First-principles data

compound  symmetry  system  method  remark  highest phonon wavenumber at q = 0 (without LO–TO splitting) [cm⁻¹]  measured
potassium chloride (KCl)  -  -  DFT (LDA)  without LO-TO splitting  162  highest zone-centre phonon 145.4 cm⁻¹
B2 MgAg  No. 221  -  DFT (LDA)  without LO-TO splitting  216  -
rock-salt NbC  Fm-3m  +1.6% biaxial strain in the (111) plane, other dimensions held  PET-OMat-S (machine-learned potential)  without LO-TO splitting  453  unstrained NbC (Fm-3m): zone-centre TO phonon 17 THz, or 567 cm⁻¹ (zone-centre optical mode, TO and LO not distinguished)
zinc-blende BP  F-43m  at 20 GPa  DFT-PBE  without LO-TO splitting  885  BP (zinc blende, F-43m) at ambient pressure: highest zone-centre phonon 794 cm⁻¹ (300 K, Raman scattering)
AlBP2  P-4m2  -1.5% biaxial strain in the (110) plane  DFT (LDA)  without LO-TO splitting  689  -
ScInN2  R3m  -  DFT-PBE  without LO-TO splitting  570  -
half-Heusler TaFeSb  F-43m  -  PET-OMat-S+D3(BJ) (machine-learned potential)  without LO-TO splitting  276  -
tetragonal Ge3C  No. 115  -  GFN1-xTB (tight binding)  without LO-TO splitting  441  -